We ran GW (G0W0@PBEsol) on Ga$_{3}$AlSbP$_{3}$ [R3m] and found that its theoretical E$_{g}$^dir is 0.926 eV.
We ran PW91 on α-Mg$_{3}$Sb$_{2}$ and found that its average volume per atom is 27 Å³/atom. Experiment gives it a volume of 26.18 Å³/atom (diffraction).
When In$_{2}$TlP$_{3}$ [I$\bar{4}$m2] is calculated with DFT-PBE (remark: without LO-TO splitting), the highest-frequency Γ mode without LO–TO splitting is 301 cm^-1.
We ran PBE+D3(BJ) on VSnS3Se [P3m1] (remark: doubtful: the average over energy may be far from the value at the Fermi level itself, and can even change the other way) and found that its N(E) within ~0.2 eV of E$_{F}$ is 0.260 states/eV per atom.
We ran SevenNet-l3i5 (machine-learned potential) on AlInMgO$_{4}$ [R3m] and found that its elastic stiffness constant C$_{44}$ is 64.11 GPa, its ν (Hill average) is 0.321, its longitudinal sound velocity v$_{l}$ (polycrystalline) is 7.016 km/s, its transverse wave speed c$_{T}$ in a polycrystalline solid is 3.604 km/s and its Debye temperature derived from elastic moduli is 531.8 K.
When AlNa$_{3}$P$_{2}$ [C2/c] (-4.5% biaxial strain in the (001) plane) is calculated with DFT-PBEsol (remark: doubtful: it relaxed to a cell whose proportions differ from the given one's by over 8%), the theoretical E$_{g}$^dir is 1.893 eV.
When AlSb is calculated with BLYP, the average volume per atom is 32 Å³/atom. Experiment gives it a volume of 28.86 Å³/atom (diffraction).
We ran MACE-MPA-0 (machine-learned potential) on orthorhombic ordered InTe0.25Se0.25S0.5 [Fmm2] and found that its softest optical mode frequency at q = 0 (negative if unstable) is -39.57 cm^-1.
We ran PBE0@PBE on ZnMgSi$_{2}$O$_{6}$ [Cm] and found that its theoretical E$_{gap}$ is 6.4 eV.
When Y$_{2}$Sr$_{2}$CP$_{2}$ [P$\bar{6}$m2] (+1.5% uniaxial strain along [1-100]) is calculated with DFT-PBEsol, the theoretical E$_{gap}$ is 0.0 eV.
When ordered Sn$_{0.25}$Si$_{0.75}$O$_{2}$ [C2/m] (+1% uniaxial strain along [010]) is calculated with DFT (LDA) (remark: doubtful: it includes the strain energy of another functional's geometry), the strain energy is 3.119 meV per atom.
We ran PBEsol+D3(BJ) on anti-Ruddlesden-Popper Bi$_{2}$Ba$_{4}$O and found that its theoretical E$_{gap}$ is 0.5 eV.